Calculated properties

Within PBE, GaAl3PAs3 (R3m) (+2% biaxial strain in the (0001) plane) is found to have a lattice constant a of 4.096 Å, a cell parameter along the c axis of 38.97 Å, a calculated density of 3.576 g/cm^3, a mean nearest-neighbour distance of 2.460 Å, a shortest bond length from Al to its first coordination sphere of 2.390 Å and a maximum first-shell bond length around aluminum of 2.501 Å. FeCo3PdNi3 (P-4m2) (+2.4% uniaxial strain along [001]) was studied in PBEsol, where its lattice constant a equals 3.513 Å, its cell parameter along the c axis equals 7.211 Å, its calculated density equals 9.612 g/cm^3, its mean nearest-neighbour distance equals 2.472 Å, its shortest bond length from Co to its first coordination sphere equals 2.466 Å and its maximum first-shell bond length around cobalt equals 2.568 Å. ordered Si$_{0.5}$Sn$_{0.5}$ (No. 186) (uniaxially strained by -1% along [1$\bar{1}$00]) was studied in PBEsol, where its lattice constant a equals 4.197 Å, its cell parameter along the c axis equals 6.972 Å, its calculated density equals 4.555 g/cm^3, its mean nearest-neighbour distance equals 2.581 Å, its shortest bond length from Sn to its first coordination sphere equals 2.581 Å and its maximum first-shell bond length around tin equals 2.604 Å. Within PBE, C$_3$Nb$_2$Ta (No. 164) ((0001)-plane biaxial strain: +0.8%) is found to have a lattice constant a of 3.190 Å, a cell parameter along the c axis of 7.716 Å, a calculated density of 9.838 g/cm^3, a mean nearest-neighbour distance of 2.240 Å, a shortest bond length from Nb to its first coordination sphere of 2.241 Å and a maximum first-shell bond length around niobium of 2.259 Å. Within PBEsol, ordered Sc$_{0.6}$Al$_{0.4}$N (No. 166) ((0001)-plane biaxial strain: +2.4%) is found to have a lattice constant a of 3.132 Å, a cell parameter along the c axis of 36.76 Å, a calculated density of 4.131 g/cm^3, a mean nearest-neighbour distance of 2.166 Å, a shortest bond length from Sc to its first coordination sphere of 2.220 Å and a maximum first-shell bond length around scandium of 2.226 Å. Within PBEsol, Y3AlO6 (R3) (+1.6% biaxial strain in the (0001) plane) is found to have a lattice constant a of 5.608 Å, a cell parameter along the c axis of 13.93 Å, a calculated density of 5.114 g/cm^3, a mean nearest-neighbour distance of 2.047 Å, a shortest bond length from O to its first coordination sphere of 1.955 Å and a maximum first-shell bond length around oxygen of 2.350 Å. ordered TiSi$_{0.75}$Ge$_{0.25}$ (No. 10) ((001)-plane biaxial strain: -1%) was studied in PBE, where its lattice constant a equals 4.330 Å, its b-axis length equals 3.616 Å, its cell parameter along the c axis equals 7.657 Å, its calculated density equals 4.838 g/cm^3, its mean nearest-neighbour distance equals 2.620 Å and its shortest bond length from Ge to its first coordination sphere equals 2.672 Å. tetragonal indium monotelluride was studied in PBE, where its lattice constant a equals 8.629 Å, its cell parameter along the c axis equals 7.231 Å, its calculated density equals 5.981 g/cm^3 and its mean nearest-neighbour distance equals 3.049 Å. As measured, it has a = 8.44, c = 7.13 Å (TlSe type) and a density of 6.29 g/cm³ (tetragonal). Within PBEsol, lanthanum lutetium oxide (No. 11) is found to have a lattice constant a of 5.749 Å, a b-axis length of 3.709 Å, a cell parameter along the c axis of 6.560 Å, a calculated density of 8.591 g/cm^3, a mean nearest-neighbour distance of 2.220 Å and an angle β between the conventional lattice vectors a and c of 90.85 °. Within LDA, LaYO3 (Cm) (+2% biaxial strain in the (001) plane) is found to have a lattice constant a of 14.67 Å, a b-axis length of 3.612 Å, a cell parameter along the c axis of 8.687 Å, a calculated density of 6.105 g/cm^3, a mean nearest-neighbour distance of 2.266 Å and a shortest bond length from O to its first coordination sphere of 2.198 Å. ZrNb2N3 (C2/m) was studied in PBE, where its lattice constant a equals 13.81 Å, its b-axis length equals 3.170 Å, its cell parameter along the c axis equals 6.308 Å, its calculated density equals 7.866 g/cm^3, its mean nearest-neighbour distance equals 2.202 Å and its angle β between the conventional lattice vectors a and c equals 102.8 °. Within PBE, rutile titania is found to have a lattice constant a of 4.647 Å, a cell parameter along the c axis of 2.968 Å, a calculated density of 4.139 g/cm^3, a mean nearest-neighbour distance of 1.960 Å, a shortest bond length from O to its first coordination sphere of 1.960 Å and a maximum first-shell bond length around oxygen of 2.004 Å. As measured, it has a = 4.593 Å (rutile) and a density of 4.2 g/cm³ (rutile, specific gravity).